Simulation summary

Task: estimate the r²SCAN result for CuS in P63mc (remark: doubtful).
Answer: lattice constant c 12.26 Å

Task: estimate the LDA result for ordered W0.5Mo0.5O3 in P21, no. 4.
Answer: theoretical smallest direct gap 1.412 eV

Experiment gives unstrained Pd3P (Fe3C type, oP16, Pnma) a band gap of 0 eV (a metal, no gap).
Task: estimate the revTPSS result for cementite-type Pd3P (+1.6% strain along the [010] axis, no transverse cell relaxation).
Answer: theoretical band gap 0.00 eV

Task: estimate the PBE result for BaTiN2 in P-6m2.
Answer: volume 18.6 Å³ per atom

Q: What does SCAN give for CsPbCl2Br in P4/mmm, no. 123?
A: The mean electron effective mass is 0.21 electron masses.

Task: estimate the r²SCAN result for LuNbO4 in P-4m2, no. 115.
Answer: volume 11.2 Å³ per atom

Task: estimate the PBEsol result for PbSrZr2O6 in P4/mmm, no. 123 (remark: doubtful).
Answer: mean electron effective mass 0.83 electron masses

Task: estimate the PBEsol result for a two-dimensional structure of GeBi2S2Te2 (ε_yy = +3.2%, other strain components zero, y in-plane and ⊥ shortest lattice vector).
Answer: mean distance to the nearest neighbour 2.825 Å, height between the outermost atoms 10.52 Å, shortest distance from S to its first shell of neighbours 2.529 Å and longest distance from S to its first shell of neighbours 2.763 Å

Q: What does EAM (force field) give for Pt3Ni3Al2 in Pmmm, no. 47?
A: The bulk modulus is 170 GPa.

In experiments on HgI (I4/mmm) at ambient pressure, the volume is 35.39 Å³/atom (diffraction).
Task: estimate the SevenNet-0+D3(BJ) (machine-learned potential) result for moschelite (HgI) (1 GPa).
Answer: volume 33.1 Å³ per atom

Task: estimate the PET-OMat-S+D3(BJ) (machine-learned potential) result for trigonal Te in P3121 (-2.4% biaxial strain in the (0001) plane).
Answer: energy relative to the unstrained cell 0.982 meV/atom and mean in-plane stress, positive in tension -0.220 GPa

Q: What does r²SCAN give for ordered Sn0.125Si0.875C in P3m1, no. 156 ((0001) biaxial strain, ε = -1.2%)?
A: The strain normal to the (0001) plane is 0.251 %.

Measurements on unstrained BaB2S4 (Cc) find a volume of 20.99 Å³/atom (diffraction).
Q: What does PBEsol give for BaB2S4 in Cc, no. 9 ((100) biaxial strain, ε = -1.2%)?
A: The volume is 20.5 Å³ per atom.

When Ge (Fd-3m) is measured, the Poisson's ratio is 0.207 (isotropic average of measured elastic constants), the Vickers hardness is 7.5 GPa (single crystal, 300 K), the longitudinal speed of sound is 5.41 km/s and the transverse speed of sound is 3.26 km/s. When Ge (diamond, Fd-3m) is measured, the Debye temperature is 360 K (mean value).
Task: estimate the PET-OMat-S (machine-learned potential) result for 4H-Ge.
Answer: elastic constant C44 35.81 GPa, Poisson's ratio (Hill average) 0.197, Vickers hardness (empirical estimate) 6.216 GPa, longitudinal speed of sound in a polycrystal 4.655 km/s, transverse speed of sound in a polycrystal 2.860 km/s and elastic Debye temperature 325.9 K

Q: What does PBE give for LiCa4GaAs4 in Cm (+1.6% uniaxial strain along [001]) (remark: without LO-TO splitting)?
A: The highest zone-center phonon frequency is 460 cm⁻¹.

Q: What does PBEsol give for Sc3GaO6 in R3, no. 146?
A: The theoretical smallest direct gap is 4.274 eV.